DFT results

| Formula | Space group | System | measured | Theory | Remark | Result |
|---|---|---|---|---|---|---|
| Ga4Mn | Im-3m, cubic | - | a = 5.596 Å (cubic PtHg4 type, 300 K, powder X-ray diffraction) | DFT (r2SCAN) | - | a 5.572 angstrom; density 6.410 g/cm^3; avg. NN distance rNN 2.413 angstrom |
| Ga2Mg3O6 | R3m, rhombohedral | (0001) in-plane biaxial strain of -1.6% | - | DFT (r2SCAN) | without LO-TO splitting | highest-frequency Γ mode without LO–TO splitting 715 cm⁻¹ |
| Hf2Nb3Pt | R-3m, rhombohedral | - | - | DFT (PBEsol) | - | stiffness matrix element C33 298.4 GPa; stiffness matrix element C44 66.88 GPa; isotropic Poisson ratio (VRH) 0.328; speed of sound (longitudinal, polycrystalline) 4.671 km s⁻¹; transverse wave speed cT in a polycrystalline solid 2.365 km s⁻¹; θD from the mean sound velocity 297.9 K |
| Cu4FeS4 | I-42m, tetragonal | ε = +3% along [001], all other strain components zero | - | DFT (LDA) | - | DOS near EF (about ±0.2 eV) 0.396 states/eV per atom; spin polarization near the Fermi level 77.01 %; highest spin moment of any atom 2.901 μB |